Calculated properties

Task: estimate the PBEsol result for MgZn2S2Se (Cm).
Answer: calculated largest gap near E$_{F}$ 2.043 eV and calculated gap between the highest occupied and lowest unoccupied levels 2.043 eV

Q: What does HSE06 give for a neutral Rb-on-K antisite in Rb2KAu3Bi2 (R-3m) (32-atom cell)?
A: The calculated largest gap near E$_{F}$ is 1.415 eV and the calculated gap between the highest occupied and lowest unoccupied levels is 1.415 eV.

Task: estimate the TM result for a neutral K monovacancy (V$_{K}$) (site 1 of 2) in K$_{3}$Ta$_{2}$NbO$_{9}$ (Cmmm) (30-site supercell).
Answer: calculated largest gap near E$_{F}$ 2.025 eV and calculated gap between the highest occupied and lowest unoccupied levels 0.000 eV

Q: What does HSE06 give for N on the S site (N$_{S}$) in Cu$_{2}$GeSSe$_{2}$ (Cm) (1 in every 6 substituted)?
A: The calculated largest gap near E$_{F}$ is 1.133 eV and the calculated gap between the highest occupied and lowest unoccupied levels is 0.000 eV.

Task: estimate the PBEsol result for Cl on the O site (Cl$_{O}$) in Ba$_{2}$UNiO$_{6}$ (Fm-3m) (1 in every 18 substituted).
Answer: calculated largest gap near E$_{F}$ 0.929 eV and calculated gap between the highest occupied and lowest unoccupied levels 0.000 eV

Task: estimate the HSE06 result for Mo on the Se site (Mo$_{Se}$) (site 1 of 2) in ε-indium monoselenide (1 in every 16 substituted) (remark: doubtful: a hybrid seldom loses a moment, so this one has probably kept a false state from its start).
Answer: calculated largest gap near E$_{F}$ 0.221 eV, calculated gap between the highest occupied and lowest unoccupied levels 0.000 eV, total magnetic moment per cell 0.000 μ_B and highest spin moment of any atom 0.151 μ_B
Experiment gives undoped InSe (P-6m2) a band gap of 1.31 eV (4 K, near-band-edge photoluminescence peak).

Task: estimate the PBEsol result for a neutral O monovacancy (v$_{O}$) (site 2 of 2) in Mg$_{2}$VO$_{3}$ (Immm) (48-site supercell).
Answer: calculated largest gap near E$_{F}$ 1.102 eV and calculated gap between the highest occupied and lowest unoccupied levels 1.102 eV

Task: estimate the optPBE-vdW result for monoclinic Na₂TlFeO₄ (P2/m, no. 10).
Answer: calculated largest gap near E$_{F}$ 0.329 eV and calculated gap between the highest occupied and lowest unoccupied levels 0.329 eV

Q: What does HSE06 give for Sn on the Ga site (Sn$_{Ga}$) in GaAl$_{2}$BN$_{4}$ (I-4) (1 in every 5 substituted)?
A: The calculated largest gap near E$_{F}$ is 4.162 eV and the calculated gap between the highest occupied and lowest unoccupied levels is 0.000 eV.

Task: estimate the r²SCAN result for P substituting for Se (site 1 of 2) in Hg2Zn2SeTe3 (Pm) (1 in 4).
Answer: calculated largest gap near E$_{F}$ 0.211 eV and calculated gap between the highest occupied and lowest unoccupied levels 0.000 eV

Q: What does HSE06 give for SrLaAgSeTe$_{2}$ (Cmcm)?
A: The calculated largest gap near E$_{F}$ is 1.648 eV and the calculated gap between the highest occupied and lowest unoccupied levels is 1.648 eV.

Q: What does r2SCAN+rVV10 give for ordered CdS$_{0.25}$Se$_{0.5}$Te$_{0.25}$ (Amm2)?
A: The calculated largest gap near E$_{F}$ is 0.599 eV and the calculated gap between the highest occupied and lowest unoccupied levels is 0.599 eV.

Q: What does GW (G0W0 from r2SCAN) give for ordered Sc$_{0.625}$In$_{0.25}$Al$_{0.125}$N (C222)?
A: The calculated largest gap near E$_{F}$ is 1.938 eV and the calculated gap between the highest occupied and lowest unoccupied levels is 1.938 eV.

Q: What does PBEsol give for Ge on the Mo site (Ge$_{Mo}$) in rocksaline MgMoN$_{2}$ (with 12.5% germanium)?
A: The calculated largest gap near E$_{F}$ is 0.767 eV and the calculated gap between the highest occupied and lowest unoccupied levels is 0.030 eV.

Q: What does optB86b-vdW give for In on the Ag site (In$_{Ag}$) in β-silver aluminate (1 in every 8 substituted)?
A: The calculated largest gap near E$_{F}$ is 0.991 eV and the calculated gap between the highest occupied and lowest unoccupied levels is 0.991 eV.
Experiment gives undoped AgAlO2 (Pna21) a band gap of 2.83 eV.

Q: What does HSE06 give for Sn on the Cu site (Sn$_{Cu}$) in stannite Cu$_{2}$ZnGeTe$_{4}$ (1 in every 8 substituted)?
A: The calculated largest gap near E$_{F}$ is 0.254 eV and the calculated gap between the highest occupied and lowest unoccupied levels is 0.000 eV.

Task: estimate the HSE06 result for F on the H site (F$_{H}$) (next to 2 K and 4 Rb) in ordered Rb$_{0.75}$K$_{0.25}$H (Pm-3m) (1 in every 16 substituted).
Answer: calculated largest gap near E$_{F}$ 3.727 eV and calculated gap between the highest occupied and lowest unoccupied levels 3.727 eV

Task: estimate the optB86b-vdW result for tetragonal H$_{4}$NI.
Answer: calculated largest gap near E$_{F}$ 3.649 eV and calculated gap between the highest occupied and lowest unoccupied levels 3.649 eV

Task: estimate the PBEsol result for CaGa$_{2}$As$_{2}$O$_{7}$ (R32).
Answer: calculated largest gap near E$_{F}$ 3.830 eV and calculated gap between the highest occupied and lowest unoccupied levels 3.830 eV

Q: What does HSE12s give for neutral O in an interstitial position (O$_{i}$) in SnSi$_{2}$Ge$_{3}$ (Pm) (24-site supercell)?
A: The calculated largest gap near E$_{F}$ is 0.521 eV and the calculated gap between the highest occupied and lowest unoccupied levels is 0.521 eV.

Task: estimate the r²SCAN result for Cs on the Ba site (Cs$_{Ba}$) in NaCl-type barium polonide (1 in every 16 substituted).
Answer: calculated largest gap near E$_{F}$ 1.896 eV and calculated gap between the highest occupied and lowest unoccupied levels 0.000 eV

Task: estimate the HSE06 result for neutral Ga on the Al site (Ga$_{Al}$) (next to 4 Sb) in Ga$_{4}$Al$_{2}$AsSb$_{5}$ (P1) (36-site supercell).
Answer: calculated largest gap near E$_{F}$ 0.571 eV and calculated gap between the highest occupied and lowest unoccupied levels 0.571 eV

Q: What does PBE0 give for Li$_{2}$VF$_{6}$ (P4$_{2}$/mnm) (remark: doubtful)?
A: The calculated largest gap near E$_{F}$ is 4.257 eV.

Task: estimate the HISS result for a neutral O monovacancy (V$_{O}$) (site 2 of 2) in Sc$_{2}$CoSnO$_{6}$ (R3) (40-site supercell).
Answer: calculated largest gap near E$_{F}$ 3.432 eV, calculated gap between the highest occupied and lowest unoccupied levels 3.432 eV, total magnetic moment per cell 12 μ_B and highest spin moment of any atom 2.708 μ_B